Computed values

monoclinic Ti3NbO8 [C2/m, monoclinic], +2.4% uniaxial strain along [100]
functional: DFT (PBE)
calculated VBM–CBM gap: 0.00 eV

hexagonal GaAg2 [P-62m, hexagonal], +0.5% biaxial strain in the (0001) plane
functional: WC
calculated VBM–CBM gap: 0.00 eV

tetragonal TiO2 [P42/nmc, tetragonal]
functional: mBJ
calculated VBM–CBM gap: 3.48 eV
observed: TiO2 (phase not stated): band gap 3.0 eV (bulk)

monoclinic Ni3Pd3GeSi2 [Pm, monoclinic]
functional: r2SCAN+rVV10
calculated VBM–CBM gap: 0.00 eV

trigonal YLaS3 [P3m1, trigonal], +2.4% uniaxial strain along [0001]
functional: GW (G₀W₀@PBE)
calculated VBM–CBM gap: 3.32 eV
observed: unstrained YLaS3 (P21/m): band gap 2.0 eV (at an unstated temperature)

cubic SnTiBa2O6 [Fm-3m, cubic]
functional: PBE0
calculated VBM–CBM gap: 5.31 eV

monoclinic Al2GaYN4 [Pm, monoclinic], on the lattice of InGaAl2N4
functional: HSEsol
calculated VBM–CBM gap: 3.50 eV

Ge4S2SeTe [Pm], +1% biaxial strain in the (001) plane
functional: HSE06@PBE
calculated VBM–CBM gap: 1.15 eV

hexagonal InN [P63/mmc, hexagonal]
functional: PBE0
calculated VBM–CBM gap: 0.58 eV
observed: InN (P63mc): band gap 0.7 eV (300 K, direct)

hexagonal ordered YIn0.5Ga0.5O3 [P-6m2, hexagonal], at 6 GPa
functional: MS2
calculated VBM–CBM gap: 2.77 eV

Cs2PtC2 [P-3m1]
functional: GW (G₀W₀@PBEsol)
calculated VBM–CBM gap: 1.76 eV

Pb2SnTiO6 [R3m]
functional: MS2
calculated VBM–CBM gap: 2.67 eV